- Mo1 N2 W1 (space group P-3m1, No. 164): rev-vdW-DF2 formation energy from the elements -0.50 eV/atom
- Ag3 Cu2 Ni1 Sn2 (space group R3m, No. 160): LAK (remark: doubtful: it includes the strain energy of another functional's geometry) formation energy from the elements 0.30 eV/atom
- Li2 Nb1 O6 Ta1 (space group Fm-3m, No. 225): MACE-MPA-0 (machine-learned potential) formation energy from the elements -2.60 eV/atom
- TlAlPAs (space group P3m1): DFT-PBEsol formation energy from the elements -0.11 eV/atom
- Al1 B2 N2 P1 (space group Cm, No. 8): DFT-r2SCAN (remark: doubtful: it includes the strain energy of another functional's geometry) formation energy from the elements -0.63 eV/atom
- Si5 Sn3 (space group P3m1, No. 156): DFT-r2SCAN formation energy from the elements 0.18 eV/atom
- Nb1 P2 Ta1 (space group Pmm2, No. 25): DFT-PBEsol formation energy from the elements -1.05 eV/atom
- S1 Se3 Zn4 (space group P3m1, No. 156): DFT-PBEsol formation energy from the elements -0.70 eV/atom
- As1 Bi2 Cl1 Lu2 (space group P3m1, No. 156): PET-MAD-S 1.6 (machine-learned potential) (remark: doubtful: it includes the strain energy of another functional's geometry) formation energy from the elements -0.72 eV/atom
- Ga1 N2 Sc1 (space group P4/mmm, No. 123): DFT-PBEsol formation energy from the elements -1.04 eV/atom
- ScPdZn (space group Cmcm): DFT-PBE (remark: doubtful: it includes the strain energy of another functional's geometry) formation energy from the elements -0.70 eV/atom
- Pb3Ge5 (space group C222): DFT-r2SCAN formation energy from the elements 0.30 eV/atom
- O6 Pb2 Zr1 (space group C222, No. 21): SCAN (remark: doubtful: it includes the strain energy of another functional's geometry) formation energy from the elements -1.44 eV/atom
- Mg1 O2 Pb1 (space group P4mm, No. 99): vdW-DF-cx (remark: doubtful: it relaxed to a cell whose proportions differ from the given one's by over 8%) formation energy from the elements -1.75 eV/atom
- As2 Ge1 Zn1 (space group R3m, No. 160): AM05 (remark: doubtful: it includes the strain energy of another functional's geometry) formation energy from the elements -0.07 eV/atom [lab value: As2 Ge1 Zn1 (I-42d): formation enthalpy -73.2 kJ/mol]
- CdBa2Ca2Pd3O8 (space group P4/mmm): MACE-MPA-0 (machine-learned potential) formation energy from the elements -1.71 eV/atom
- K1 O6 Sc1 Zr2 (space group Amm2, No. 38): DFT-r2SCAN (remark: doubtful: it includes the strain energy of another functional's geometry) formation energy from the elements -3.30 eV/atom
- Co8 Cu1 Nb1 Ti2 (space group Pmm2, No. 25): DFT-PBEsol formation energy from the elements -0.21 eV/atom
- Nb1 O9 Sr3 Ti2 (space group P4/mmm, No. 123): DFT-PBE formation energy from the elements -3.06 eV/atom
- B20 AlPt: DFT-PBEsol formation energy from the elements -1.06 eV/atom [lab value: formation enthalpy -199.9 kJ/mol (quoted from the de Boer and Pretorius compilations)]
- TiTaNb5Ru7 (space group Amm2): PET-MAD-S 1.6 (machine-learned potential) formation energy from the elements -0.36 eV/atom
- Br1 Cs1 F1 Tl1 (space group P4mm, No. 99): DFT-r2SCAN (remark: doubtful: it includes the strain energy of another functional's geometry) formation energy from the elements -1.91 eV/atom
- Ag1 Cu2 Zr1 (space group Fm-3m, No. 225): DFT-PBE formation energy from the elements -0.10 eV/atom
- C8 Si7 Ti1 (space group P3m1, No. 156): PET-OMat-S (machine-learned potential) formation energy from the elements -0.21 eV/atom
- Al5 As2 P3 (space group Imm2, No. 44): DFT-r2SCAN formation energy from the elements -0.70 eV/atom
- C1 O1 Ti2 (space group R-3m, No. 166): DFT-PBEsol (remark: doubtful: it includes the strain energy of another functional's geometry) formation energy from the elements -1.89 eV/atom
- H1 Mo1 V1 (space group Cm, No. 8): DFT-PBEsol formation energy from the elements -0.15 eV/atom
- Ni2 W1 (space group I4/mmm, No. 139): PET-OMat-S (machine-learned potential) formation energy from the elements -0.02 eV/atom
- Al1 Cu2 Pt1 (space group R3m, No. 160): PET-OMat-S (machine-learned potential) formation energy from the elements -0.41 eV/atom
- HgAg6Cl8 (space group Fm-3m): revTPSS (remark: doubtful: it includes the strain energy of another functional's geometry) formation energy from the elements -0.37 eV/atom
- Cu1 In1 Sn1 (space group I4/mmm, No. 139): PBEsol+D3(BJ) formation energy from the elements 0.03 eV/atom
- B2 In1 N3 (space group Amm2, No. 38): rev-vdW-DF2 formation energy from the elements -0.40 eV/atom